DFT results

w-BN in P63mc, -1.2% biaxial strain in the (0001) plane / revPBE+D3 (remark: without LO-TO splitting) / highest Γ-point phonon frequency: 1137 1/cm; vs measured: unstrained BN (hexagonal, AA' stacking, P63/mmc): highest zone-centre phonon 1366 cm⁻¹ (Raman spectroscopy)